Calculated properties

RuCa4O6 (space group R-3c, #167), -1.6% uniaxial deformation along [0001]; DFT-r2SCAN; maximum local spin moment: 1.488 Bohr magnetons; E_strain: 2.510 meV atom⁻¹; uniaxial stress (+ tensile, − compressive): -3.960 GPa
Li8Cu (space group I4/mmm), +2% biaxial strain in the (100) plane; PET-OMat-S (machine-learned potential); E_strain: 1.407 meV atom⁻¹; average in-plane stress (tensile positive): 0.644 GPa
Sn3Ge5Si6 (space group Cm, #8); PET-MAD-S 1.6 (machine-learned potential); Debye temperature derived from elastic moduli: 341.6 K
HgCsAs3O6 (space group R3, #146); DFT-PBEsol (remark: doubtful: two programs disagree under PBEsol); electron effective mass: 1.00 m_0
epsilon-TeI4, uniaxially strained by +2.25% along [001], zero transverse strain; DFT (LDA) (remark: doubtful); hole conductivity effective mass (directional harmonic mean): 1.418 m_0
CaNiF6 (space group R-3); DFT-HSE06; absorption edge at α = 10 μm⁻¹: 4.567 eV; k at 589 nm: 0.000; optical constant n at 193 nm: 2.033; k at 193 nm: 0.002
LaZnPS (space group R-3m); BEEF-vdW; lowest zone-centre optic mode frequency (negative when imaginary): 43.92 1/cm
Sn2ZrS4Se2 (space group Cm, #8), +0.8% uniaxial deformation along [010]; r2SCAN+D3(BJ); E_strain: 0.547 meV atom⁻¹; uniaxial stress (+ tensile, − compressive): 0.925 GPa
PbPd6La (space group P4/mmm, #123); MACE-MPA-0 (machine-learned potential); lowest zone-centre optic mode frequency (negative when imaginary): 68.79 1/cm
ZrNCl (space group P4/nmm, #129); DFT-HSE06; calculated Eg (direct): 3.501 eV [observed: ZrNCl (R-3m): smallest direct gap = 3.4 eV (at an unstated temperature, by optical absorption)]
NbRuCoAl (space group F-43m); PET-OMat-S (machine-learned potential); lowest zone-centre optic mode frequency (negative when imaginary): 195.4 1/cm
SnNa2Te3 (space group Cmc21, #36); DFT-PBEsol; volume per atom: 38.3 A^3/atom
AgNi2Fe (space group P4/mmm, #123), lattice fixed to that of FePd2Ag; DFT-PBEsol; mL (most magnetic element): 0.065 Bohr magnetons
Ga4Ag3Pt (space group R3, #146); vdW-DF3-opt2; calculated bandgap energy: 0.00 eV
Al4NiTi (space group I212121, #24); r2SCAN+rVV10; electronic density of states near the Fermi level (within about 0.4 eV): 0.484 states/eV per atom
BaLaMnO4 (space group I4mm); MS-PBEl; net magnetic moment μ: 0.57 μB/atom